Computed values

[PBEsol] D019 Fe₃Sn, zinc-for-tin substitution, 25% Zn-doped: density of states within about 0.4 eV of the Fermi level = 0.743 states/eV per atom, spin polarisation near the Fermi level = -28.04 %, net spin moment of the cell = 27.12 μB, largest spin moment on one atom = 2.326 μB
[MACE-MPA-0 (machine-learned potential)] Ta2N (P-31m): formation energy = -0.91 eV per atom [experiment: formation enthalpy = -270.7 kJ/mol (298.15 K, combustion bomb calorimetry)]
[PET-OMAD-S (machine-learned potential)] Ti₄NbN₅ (No. 71) (remark: without LO-TO splitting): highest zone-center phonon frequency = 601 cm⁻¹
[PBE] Pb3Cd2Te5 (C2/m) (remark: without LO-TO splitting): highest zone-center phonon frequency = 105 cm⁻¹
[PBE+rVV10L] HfSnO₄ (No. 13), (001) slab, 10.6 Å slab (remark: doubtful: it includes the strain energy of another functional's geometry): surface energy = 1.37 J/m²
[PET-OMat-S (machine-learned potential)] PtCu₂Al₂ (No. 12), (001) slab, 17.8 Å slab: surface energy = 1.51 J/m²
[PBEsol] hcp Ag (No. 194), (101̄0) slab, 9.9 Å slab: work function = 4.53 eV [experiment: Ag (phase not stated): work function = 4.26 eV (relatively uncertain value, photoemission)]
[PET-MAD-S 1.6 (machine-learned potential)] L12 Cu3Au (Pm-3m), neutral Au-on-Cu antisite, 32-atom cell, Cu-rich: formation energy = 0.28 eV